Simulation summary

| crystal | space group | measured | functional | average volume per atom [Å³ per atom] |
|---|---|---|---|---|
| orthorhombic Ga₂Sr₂O₅ | #46 | - | r²SCAN | 13 |
| MgSnS3 | Cmc21 | - | rev-vdW-DF2 | 23 |
| trigonal PtS₂ | #164 | volume = 18.26 Å³/atom (diffraction) | HSE06+D3 | 17 |
| trigonal ordered W₀.₅Mo₀.₅O₃ | #143 | - | r²SCAN+U | 14 |
| Sr3Bi4Sb2O18 | P321 | - | r²SCAN+rVV10 | 15 |
| orthorhombic Lu₂GdH₃O₃ | #62 | - | r²SCAN | 12 |
| TaGeAs | Pnma | - | r²SCAN | 17 |
| triclinic Fe₂N | #2 | Fe2N (P-31m): volume = 9.75 Å³/atom (diffraction) | r²SCAN | 10 |